AlI3Cl6 (C2/c): theory against experiment

Volume. Experiment gives 32.59 Å³/atom (diffraction). Calculations give 35.14 Å³/atom with r2SCAN meta-GGA and 31.96 Å³/atom with r²SCAN+rVV10.